Simulation summary

We ran LDA on Sc2CoRuO6 (C2/m) and found that its net spin moment is 0.3 μB per atom.

We ran CHGNet 0.3.0 (machine-learned potential) on Ba2FeNbO6 (P4/mmm) (remark: not the ground state) and found that its B_0 is 130 GPa.

When cubic perovskite CsCaCl3 (Pm-3m) (-3% biaxial strain in the (110) plane) is calculated with GGA-PBE (remark: without LO-TO splitting), the highest-frequency Γ mode without LO–TO splitting is 294 cm-1.

We ran LAK on GaTiTaO6 (P42nm) (remark: doubtful: it includes the strain energy of another functional's geometry) and found that its E_form is -3.0 eV/atom.

We ran GGA-PBEsol on SbNbSe4 (Cmmm) and found that its atomic volume is 26 Å^3/atom.

When HfZrCl8 (P-1) is calculated with HSE06@PBE, the calculated band gap is 5.2 eV.

We ran r2SCAN+rVV10 on ScNb2VB4 (Pm) and found that its atomic volume is 11 Å^3/atom.

In the lab, SnO2 (P42/mnm) shows a volume of 11.92 Å³/atom (diffraction). We ran MACE-MPA-0+D3(BJ) (machine-learned potential) on SnO2 (I-42d) and found that its atomic volume is 22 Å^3/atom.

We ran LDA on ferroelectric LiTaO3 (R3c) (+1% uniaxial strain along [11-20]) (remark: doubtful) and found that its hole effective mass m_h* harmonically averaged over directions is 2.224 mₑ.

When Ti3W3Al2C4 (P3m1) is calculated with MACE-MPA-0 (machine-learned potential), the Voigt–Reuss–Hill shear modulus is 130.8 GPa, the Hill-averaged Young's modulus is 331.1 GPa, the second-order elastic constant C11 is 419.4 GPa, the second-order elastic constant C12 is 159.8 GPa, the second-order elastic constant C13 is 157.8 GPa and the second-order elastic constant C33 is 339.2 GPa.

When SrC2 (I4/mmm) (lattice parameters set to BaC2 values) is calculated with HSE06@PBE, the calculated band gap is 3.4 eV.

When V2HfSi (Fm-3m) (+1% uniaxial strain along [001]) is calculated with GGA-PBEsol (remark: doubtful), the calculated density is 8.897 g/cm3, the ⟨d_NN⟩ is 2.654 Å, the minimum distance from V to its nearest neighbors is 2.654 Å, the longest V–neighbour distance in the first coordination sphere is 2.654 Å and the mean lateral strain ε_lat is -0.453 %.

When WMoO6 (Cmm2) (-1% strain applied along the [100] axis) is calculated with GGA-PBE, the strain energy is 0.679 meV per atom and the σ_uniaxial (tensile > 0) is -1.472 GPa.

We ran GGA-PBE on V5CN4 (I4/m) and found that its E_form is -0.9 eV/atom.

When PtNiSi2 (Pmn2_1) (-1.5% strain applied along the [010] axis) is calculated with vdW-DF-cx, the density of electronic states g(E) within roughly 0.2 eV on either side of the Fermi level is 0.284 states/eV per atom, the strain energy is 2.013 meV per atom and the σ_uniaxial (tensile > 0) is -3.020 GPa.

We ran MACE-MPA-0 (machine-learned potential) on Cu3GaO3 (R32) and found that its atomic volume is 12 Å^3/atom.

We ran GGA-PBE on orthorhombic tridymite (SiO2) (C222_1) (under biaxial strain of -2% in the (001) plane) and found that its frequency of the lowest Γ-point optical mode (negative values denote imaginary frequencies) is 39.12 cm-1.

We ran GGA-PBE on Ta8C5 (R-3m) (+1.5% strain applied along the [0001] axis) and found that its mean lateral strain ε_lat is -0.420 %.

We ran PBE+D3(BJ) on ZnCdGa4O8 (F-43m) (-3% biaxial strain in the (001) plane) and found that its calculated band gap is 2.2 eV.

We ran MACE-MPA-0+D3(BJ) (machine-learned potential) on Zn2PCl (P3m1) and found that its atomic volume is 22 Å^3/atom.

We ran GGA-PBE on Ba3ZrNb2O9 (P-3m1) and found that its density of electronic states g(E) within roughly 0.4 eV on either side of the Fermi level is 0.239 states/eV per atom, its Voigt–Reuss–Hill shear modulus is 87.15 GPa, its Hill-averaged Young's modulus is 221.7 GPa, its second-order elastic constant C11 is 273.6 GPa, its second-order elastic constant C12 is 101.8 GPa and its second-order elastic constant C13 is 110.8 GPa.

In experiments on CsF (Fm-3m), the volume is 27.11 Å³/atom (diffraction). When NaCl-type CsF is calculated with LDA, the atomic volume is 25 Å^3/atom.

We ran GGA-PBE on CdZn3O4 (Amm2) (under biaxial strain of +4.5% in the (001) plane) and found that its longest Zn–neighbour distance in the first coordination sphere is 2.084 Å and its strain along the (001) plane normal is -7.317 %.

We ran WC on Ga (Cmce) (remark: doubtful: it includes the strain energy of another functional's geometry) and found that its energy relative to the I-43d phase is -8.97 meV per atom.

When CoNiIn2 (P4/mmm) (under biaxial strain of -1.6% in the (001) plane) is calculated with MACE-MPA-0 (machine-learned potential) (remark: without LO-TO splitting), the highest-frequency Γ mode without LO–TO splitting is 177 cm-1.

We ran LDA on V4SSe7 (P3m1) and found that its net spin moment is 0.1 μB per atom.

Experiment gives MnTe (NiAs type, P63/mmc) an ordered moment of 5 μB (for Mn). When MnTe (Cmcm) is calculated with r²SCAN, the density of electronic states g(E) within roughly 0.4 eV on either side of the Fermi level is 0.257 states/eV per atom and the maximum local spin moment is 4.035 Bohr magnetons.

We ran vdW-DF-C09 on ScAlN2 (P4/mmm) (under +1.5% shear between [100] and [001]) and found that its CBM effective mass is 0.21 mₑ.

We ran PET-OMAD-S+D3(BJ) (machine-learned potential) on GaAlPSb (R3m) and found that its E_form is -0.2 eV/atom.

We ran r²SCAN on InB2N3 (Cmc21) (-0.75% biaxial strain in the (100) plane) and found that its atomic volume is 8 Å^3/atom.

When Na2Si2Se5 (Cmcm) (under biaxial strain of -2.25% in the (100) plane) is calculated with LDA, the calculated band gap is 2.2 eV.

We ran TPSS on In2GaNAs2 (Imm2) and found that its calculated band gap is 0.0 eV.